DFT results

Compound & Space group & Case & observed & Theory & Remark & Result \\
\hline
tetragonal scandium orthotantalate (ScTaO$_4$) & P$\bar{4}$m2 & - & - & PBE & doubtful: it includes the strain energy of another functional's geometry & E$_{form}$ -3.1 eV per atom \\
spinel cadmium thiochromite & - & (001)-plane biaxial strain: +1% & unstrained CdCr2S4 (cubic spinel, Fd-3m): highest zone-centre phonon 396 cm⁻¹ (single crystal, Raman scattering) & PET-OMat-S (machine-learned potential) & without LO-TO splitting & highest Γ-point phonon frequency 367 cm⁻¹ \\
hexagonal MoSeTe & P$\bar{6}$m2 & (0001)-plane biaxial strain: -4.5% & - & LDA & doubtful: the gap is so narrow that the bands may be crossed or inverted & computed minimum direct band gap 0.732 eV \\
hexagonal KNaBeF$_4$ & P6$_3$ & - & - & MS2 & doubtful: it includes the strain energy of another functional's geometry & E$_{form}$ -3.0 eV per atom \\
Al4Te2SeS & P3m1 & - & - & PBE+D3(BJ) & - & bulk modulus B$_0$ 29 GPa \\
Cs4TiSe4 & P-43m & - & - & PBEsol & - & G$_{Hill}$ 6.53 GPa; Young's modulus (Voigt–Reuss–Hill average) 16.86 GPa; elastic stiffness c11 25.31 GPa; elastic stiffness c12 7.49 GPa; elastic stiffness c44 5.29 GPa \\
YCuCoP2 & I-4m2 & -3% uniaxial strain along [001] & - & PBE & - & volume 14 Å^3/atom \\
Ni3Ru4 & I4/mmm & - & - & PBEsol & - & volume 12 Å^3/atom \\
cubic W$_2$CoGa & Fm$\bar{3}$m & at the lattice parameters of Fe$_2$CoGa & - & PBE & - & mean nearest-neighbour distance 2.496 angstrom; ⟨d$_{NN}$⟩ (W site, 8-fold coordination) 2.496 angstrom \\
trigonal bismuth scandium oxide (BiScO$_3$) & P3m1 & - & - & GW (G0W0 from PBE) & - & computed VBM–CBM gap 1.9 eV \\
rhombohedral ordered Hg$_{0.5}$Zn$_{0.5}$Te & R3m & - & - & PBE & - & computed VBM–CBM gap 0.0 eV \\
Mo5Ag & P2/m & +1% uniaxial strain along [001] & - & EAM (force field) & - & strain energy per atom 1.326 meV per atom; axial stress under uniaxial loading (tensile positive) 2.637 GPa \\
Hf3Zr2N5 & Immm & +2% biaxial strain in the (100) plane & - & r2SCAN & - & D(E) averaged from about 0.2 eV below to about 0.2 eV above E$_F$ 0.303 states/eV per atom; mean in-plane normal stress in the tension-positive convention 10.17 GPa \\
trigonal HfSiC$_2$ & P3m1 & - & - & PBE & - & harmonic average of the effective mass of holes over crystal directions 1.091 mₑ \\
galena (PbS) & Fm-3m & - & highest zone-centre phonon 65.04 cm⁻¹ (300 K, zone-centre TO phonon) & LDA & without LO-TO splitting & highest Γ-point phonon frequency 32 cm⁻¹ \\
SrCa3Zn2N4 & Amm2 & - & - & HSE06@PBE & - & computed VBM–CBM gap 1.8 eV \\
tetragonal MgCo$_4$O$_5$ & I$\bar{4}$ & - & - & rigid-ion Morse (force field) & - & bulk modulus B$_0$ 119 GPa \\
tetragonal Sr$_2$RuO$_2$S$_2$ & I4/mmm & (110)-plane biaxial strain: -1.5% & - & CHGNet 0.3.0 (machine-learned potential) & - & strain energy per atom 2.937 meV per atom; mean in-plane normal stress in the tension-positive convention -1.739 GPa \\
cubic indium trifluoride (InF$_3$) & Pm$\bar{3}$m & (110)-plane biaxial strain: -2% & unstrained InF3 (R-3c): band gap 8.2 eV & GW (G0W0 from PBE) & - & computed VBM–CBM gap 7.3 eV \\
monoclinic HfMn$_3$Fe$_3$SiGe$_5$ & P2 & (100)-plane biaxial strain: -0.8% & - & r2SCAN & - & D(E) averaged from about 0.4 eV below to about 0.4 eV above E$_F$ 0.494 states/eV per atom; spin polarisation of the electronic states near the Fermi level 0.94 %; maximum local spin moment 2.596 μ_B \\
monoclinic PdAuSn$_6$Bi$_2$ & P2 & (100)-plane biaxial strain: -1.2% & - & PBEsol & - & unit-cell parameter a 6.595 angstrom; b lattice parameter 6.479 angstrom; c lattice constant 6.605 angstrom; ρ$_{calc}$ 9.534 g/cm3; mean nearest-neighbour distance 2.818 angstrom; shortest Pd–neighbor distance in the first coordination shell 2.744 angstrom \\
TaWC2 & P4/mmm & -1.2% biaxial strain in the (001) plane & - & PBEsol & - & softest optical mode frequency at q = 0 (negative if unstable) 111.6 cm⁻¹ \\
monoclinic ordered Sn$_{0.1}$Si$_{0.4}$Ge$_{0.5}$ & Cm & ε_[001] = -3%, uniaxial & - & HSE06@PBE & - & computed VBM–CBM gap 0.7 eV \\
naquite (iron monosilicide) & - & [001] axis strained by -3%, remaining dimensions unchanged & unstrained FeSi (B20, P213): band gap 0.06 eV (approximate value) & GW (G0W0 from PBE) & doubtful: the step to a band edge, which was taken from another method's bands, may not hold here & computed VBM–CBM gap 0.2 eV \\